{"compound": "Sn2SSe", "space_group": "R-3m", "method": "PET-OMat-S (machine-learned potential)", "energy of formation [eV per atom]": -0.43}
{"compound": "AlIn2P2As", "space_group": "P3m1", "method": "PBE", "volume [Å³ per atom]": 25.6}
{"compound": "cubic silver oxide", "system": "+3.6% [001]/[110] shear strain", "method": "PBEsol", "remark": "doubtful: the gap is so narrow that the bands may be crossed or inverted", "theoretical band gap [eV]": 0.04, "experiment": "unstrained Ag2O (Pn-3m): band gap = 1.2 eV"}
{"compound": "cubic BaZrO3", "space_group": "Pm-3m", "system": "started as Amm2", "method": "PBE", "shear modulus (Hill average) [GPa]": 91.30, "Young's modulus (Hill average) [GPa]": 227.3, "elastic constant C11 [GPa]": 287.9, "elastic constant C12 [GPa]": 78.83, "elastic constant C44 [GPa]": 83.43, "experiment": "shear modulus = 103 GPa (cubic perovskite), Young's modulus = 243 GPa"}
{"compound": "TiNiNa2O4", "space_group": "P2/m", "system": "(100) in-plane biaxial strain of +1.5%, no out-of-plane cell relaxation", "method": "HSE06", "net moment [μB per atom]": 0.25}
{"compound": "GeBi3SbSe7", "space_group": "P3m1", "method": "rSCAN", "theoretical smallest direct gap [eV]": 0.374}
{"compound": "HgBaF4", "space_group": "R-3m", "system": "external pressure of 8 GPa", "method": "PBEsol", "change in volume [%]": -8.081}
{"compound": "Al4YInN6", "space_group": "Cm", "method": "LDA", "remark": "doubtful", "hole mass (harmonic mean over directions) [m_e]": 1.743}
{"compound": "AlGaLu2O6", "space_group": "R3", "method": "LDA", "hole mass (harmonic mean over directions) [m_e]": 1.633}
{"compound": "GeSi11", "space_group": "Cm", "system": "on the lattice of SnSi11", "method": "PBE", "hole mass (harmonic mean over directions) [m_e]": 0.197}
{"compound": "Sn2In3AuAg2", "space_group": "Pm", "method": "PBE", "mean distance from the Au site to its 7 nearest neighbours [Å]": 2.876}
{"compound": "InAlNSb", "space_group": "P3m1", "system": "-2% uniaxial strain along [0001]", "method": "r²SCAN+SOC", "volume [Å³ per atom]": 21.4}
{"compound": "titanium orthosilicate (TiSiO4)", "space_group": "P2", "method": "rigid-ion Morse (force field)", "bulk modulus [GPa]": 19}
{"compound": "GaCr2", "space_group": "I4/mmm", "system": "keeping the Cr2Al lattice", "method": "PBEsol", "lowest optical phonon at the zone centre (negative if imaginary) [cm⁻¹]": 208.9}
{"compound": "Bi3Sb", "space_group": "R3m", "system": "(0001) in-plane biaxial strain of +1.5%, no out-of-plane cell relaxation", "method": "PET-OMAD-S (machine-learned potential)", "lowest optical phonon at the zone centre (negative if imaginary) [cm⁻¹]": 44.88}
{"compound": "lead zirconate (PbZrO3)", "space_group": "P4mm", "system": "-1.5% isotropic strain within the (001) plane", "method": "HSE06@PBE", "theoretical smallest direct gap [eV]": 3.921}